formula; space group; system; functional; remark; result; observed
Si2N2O; Cmc21; neutral Si vacancy, 30-atom cell; DFT-PBEsol; doubtful; largest local spin magnetic moment μ_spin 0.613 Bohr magnetons; -
TiBiFe2O6; R3; -; WC; not the ground state; largest local spin magnetic moment μ_spin 3.716 Bohr magnetons; -
weberite-type AlNiNa₂F₇; -; -; PBE+U; -; largest local spin magnetic moment μ_spin 1.784 Bohr magnetons; AlNiNa2F7 (phase not stated): ordered moment 1.1 μB (for Ni, 4.2 K, neutron diffraction)
Ag2CeYSe4; C2/m; -; DFT-PBEsol; -; largest local spin magnetic moment μ_spin 0.937 Bohr magnetons; -
H₄FeO₂Cl₂; C2/m; -; DFT-PBE; -; largest local spin magnetic moment μ_spin 3.349 Bohr magnetons; -
ferric oxide; R3̄c; -; HSEsol; -; largest local spin magnetic moment μ_spin 0.906 Bohr magnetons; ordered moment 5 μB (α, corundum, for Fe, approximate, neutron diffraction)
Na2CaOF2; P4/mmm; K substituting for Ca, under +1% of biaxial strain in the (001) plane (on the ordered crystal's own axes), 1 in 4; PBE+D3(BJ); -; largest local spin magnetic moment μ_spin 0.384 Bohr magnetons; -
Co₃FeMn₂P₃; Amm2; -; DFT-PBEsol; -; "largest local spin magnetic moment μ_spin 2.654 Bohr magnetons; ΔE_mix vs. P6̄2m MnCoP and P6̄2m FeCoP -4.370 meV atom⁻¹"; -
Al13In2GeP12As4; P1; -; PBE0; doubtful; largest local spin magnetic moment μ_spin 0.000 Bohr magnetons; -
H₂MnO₂; C2/m; -; r2SCAN+rVV10; -; largest local spin magnetic moment μ_spin 4.554 Bohr magnetons; H2MnO2 (P-3m1): ordered moment 4.95 μB (powder, for Mn, low-temperature magnetic structure determination)
InSc₂N₃; I4/mmm; Si atom occupying a N lattice site (next to 4 In and 2 Sc), 1 in 15; DFT-PBE; -; largest local spin magnetic moment μ_spin 0.184 Bohr magnetons; -
CrMn2Te3; P-1; -; DFT-HSE06; -; largest local spin magnetic moment μ_spin 4.335 Bohr magnetons; -
Al₂NP; R3m; Ge atom occupying a P lattice site, 7.69% Ge; DFT-r2SCAN; -; largest local spin magnetic moment μ_spin 0.154 Bohr magnetons; -
CrTiCl₆; R3; atomically thin sheet, 2 layers; rev-vdW-DF2; -; largest local spin magnetic moment μ_spin 2.992 Bohr magnetons; -
Bi₂MnTe₄; R3̄m; -; rev-vdW-DF2; -; largest local spin magnetic moment μ_spin 4.163 Bohr magnetons; ordered moment 4.04 μB (for Mn, 10 K, neutron powder diffraction)
CoLi₆Cl₈; I4/mmm; -; DFT-PBE; -; largest local spin magnetic moment μ_spin 2.495 Bohr magnetons; -
HFeSe₂; Pnnm; -; DFT (LDA); -; largest local spin magnetic moment μ_spin 0.745 Bohr magnetons; -
Al₄Tb; Imma; -; DFT-r2SCAN; -; largest local spin magnetic moment μ_spin 6.053 Bohr magnetons; -
Zn₂EuP₂ (112̄0); P3̄m1; 8.0 Å film; DFT-PBEsol; -; largest local spin magnetic moment μ_spin 6.768 Bohr magnetons; -
CoFeO₂ (110); P4/mmm; 6.3 Å film; DFT-PBEsol; not the ground state; largest local spin magnetic moment μ_spin 3.655 Bohr magnetons; -
MnCl2; C2/m; -; DFT (LDA); -; largest local spin magnetic moment μ_spin 4.357 Bohr magnetons; -
Cr23C6-type Ni₂₃B₆; -; -; DFT-r2SCAN; -; largest local spin magnetic moment μ_spin 0.816 Bohr magnetons; -
cobalt(II) fluoride (100); P4₂/mnm; 11.5 Å film; DFT-PBEsol; -; largest local spin magnetic moment μ_spin 2.531 Bohr magnetons; -
AuBe5-type Ni₅Zr; F4̄3m; Hf atom occupying a Zr lattice site, 1 in 4; DFT-PBE; -; largest local spin magnetic moment μ_spin 0.260 Bohr magnetons; -